First-principles data

CaO$_{6}$V$_{2}$ (R-3); r²SCAN; formation enthalpy -2.72 eV per atom; vs experimental value: CaO6V2 (C2/m): formation enthalpy = -2329 kJ/mol (298 K, Kubaschewski's thermochemical tables)
BeO$_{2}$Zn (Pmc2$_{1}$); r²SCAN; formation enthalpy -2.24 eV per atom